1. In4AlAsN2Sb2 (space group Cm, monoclinic): DFT (LDA) density of states within about 0.4 eV of the Fermi level 0.157 states/eV per atom
2. HfV2Rh9 (space group P-3m1, trigonal): DFT-HSE06 density of states within about 0.4 eV of the Fermi level 0.428 states/eV per atom
3. IrCo2Ga3 (space group P4/mmm): DFT (LDA) density of states within about 0.4 eV of the Fermi level 0.527 states/eV per atom, spin polarisation near the Fermi level 3.03 %, largest spin moment on one atom 0.131 μB
4. HfZrTiTe3S3 (space group P1): r²SCAN+rVV10 density of states within about 0.4 eV of the Fermi level 0.211 states/eV per atom
5. Sc2Ni5RhB4 (space group Cmmm, orthorhombic): optB88-vdW density of states within about 0.4 eV of the Fermi level 0.555 states/eV per atom
6. Nb3AlC2 (space group P63/mmc, hexagonal): r²SCAN+SOC density of states within about 0.4 eV of the Fermi level 0.264 states/eV per atom
7. Sr3CaMg6Ga2 (space group R3m, rhombohedral): SCAN density of states within about 0.4 eV of the Fermi level 0.636 states/eV per atom
8. HfZr5N6 (space group P-6m2, hexagonal): DFT (LDA) density of states within about 0.4 eV of the Fermi level 0.273 states/eV per atom
9. NiSn (space group P63/mmc, hexagonal): BEEF-vdW density of states within about 0.4 eV of the Fermi level 0.548 states/eV per atom
10. Zr6Zn4InSn (space group I4/mmm, tetragonal): DFT-HSE06 density of states within about 0.4 eV of the Fermi level 0.598 states/eV per atom, energy of mixing from Zr3Zn2In and Zr3Zn2Sn in the P4/mmm structure -12.30 meV/atom
11. LuHfGe4 (space group Pm, monoclinic): DFT-r2SCAN density of states within about 0.4 eV of the Fermi level 0.269 states/eV per atom, highest zone-centre vibration of the computed cell 245.5 cm⁻¹
12. Hf2ZrCN2 (space group Fmmm, orthorhombic): HLE17 density of states within about 0.4 eV of the Fermi level 0.252 states/eV per atom
13. Ca4Cu4SbAs3 (space group I4mm, tetragonal): DFT-PBEsol density of states within about 0.4 eV of the Fermi level 0.137 states/eV per atom
14. Ca7LaZn2 (space group Amm2, orthorhombic): DFT-r2SCAN density of states within about 0.4 eV of the Fermi level 1.117 states/eV per atom, highest zone-centre vibration of the computed cell 185.2 cm⁻¹, energy of mixing from Ca4Zn and La4Zn in the I4/mmm structure 49.32 meV/atom
15. VZr2Se6 (space group P-31m): BEEF-vdW density of states within about 0.4 eV of the Fermi level 0.480 states/eV per atom, spin polarisation near the Fermi level 73.26 %, largest spin moment on one atom 1.322 μB
16. Ca3AlO (space group Pm-3m, cubic): DFT-PBEsol density of states within about 0.4 eV of the Fermi level 0.566 states/eV per atom
17. Rh4IrPtCu6 (space group Cm, monoclinic): r²SCAN+SOC density of states within about 0.4 eV of the Fermi level 1.020 states/eV per atom
18. Sn4Se3S3 (space group P2/m): DFT (LDA) density of states within about 0.4 eV of the Fermi level 0.384 states/eV per atom, energy of mixing from Sn2Se3 and Sn2S3 in the R-3m structure 7.180 meV/atom, highest zone-centre vibration of the computed cell 260.1 cm⁻¹
19. Nb3SeTe8 (space group C2/m, monoclinic): r²SCAN+D3(BJ) density of states within about 0.4 eV of the Fermi level 0.636 states/eV per atom
20. SrZn2Al2 (space group Fmmm, orthorhombic): AM05 density of states within about 0.4 eV of the Fermi level 0.387 states/eV per atom
21. Sn6SSeTe4 (space group P3m1, trigonal), in the Ge6SSeTe4 lattice: rVV10 (remark: doubtful) density of states within about 0.4 eV of the Fermi level 0.169 states/eV per atom
22. Ba3Ti2Te6 (space group I4/mmm, tetragonal): MS-B86bl density of states within about 0.4 eV of the Fermi level 0.619 states/eV per atom, spin polarisation near the Fermi level 84.90 %, largest spin moment on one atom 0.851 μB
23. Ge4SnSi2C (space group Pm, monoclinic): DFT-r2SCAN density of states within about 0.4 eV of the Fermi level 0.182 states/eV per atom, highest zone-centre vibration of the computed cell 545.7 cm⁻¹, energy of mixing from Ge4Si3C and Ge4Sn3C in the Pm structure 91.27 meV/atom
24. Mn6SSe2Te3 (space group Pm), on the lattice of Mg6SSe2Te3: DFT-PBEsol density of states within about 0.4 eV of the Fermi level 0.517 states/eV per atom, spin polarisation near the Fermi level -68.05 %, largest spin moment on one atom 4.460 μB
25. Zr4Mo4Al3Ga (space group Amm2, orthorhombic), (001) plane strained biaxially by -1.2%: DFT-r2SCAN density of states within about 0.4 eV of the Fermi level 0.502 states/eV per atom, mean in-plane stress, positive in tension -3.611 GPa
26. Ir2AgAuSn8 (space group I4/mmm, tetragonal): DFT-HSE06 density of states within about 0.4 eV of the Fermi level 0.359 states/eV per atom
27. L10 CoPt (space group P4/mmm, tetragonal): OFR2 density of states within about 0.4 eV of the Fermi level 1.018 states/eV per atom, spin polarisation near the Fermi level -56.17 %, largest spin moment on one atom 1.919 μB [observed: ordered moment 1.7 μB (for Co, on a powder)]
28. PtPdNi4 (space group F-43m, cubic): r²SCAN+rVV10 density of states within about 0.4 eV of the Fermi level 1.336 states/eV per atom, spin polarisation near the Fermi level -75.34 %, largest spin moment on one atom 0.792 μB
29. Mn3FeB4 (space group Pm, monoclinic): PBEsol+SOC density of states within about 0.4 eV of the Fermi level 0.532 states/eV per atom, largest spin moment on one atom 1.983 μB, largest orbital moment on one atom, in size 0.035 μB
30. Sc4Zr2In2ON (space group I4/mmm, tetragonal): r²SCAN+rVV10 density of states within about 0.4 eV of the Fermi level 0.640 states/eV per atom, energy of mixing from Sc2ZrInO and Sc2ZrInN in the P4/mmm structure -2.482 meV/atom
31. WCo2Ga (space group P4/mmm, tetragonal): AM05 density of states within about 0.4 eV of the Fermi level 0.630 states/eV per atom
32. Mo3As2P (space group R32, rhombohedral): LAK density of states within about 0.4 eV of the Fermi level 0.412 states/eV per atom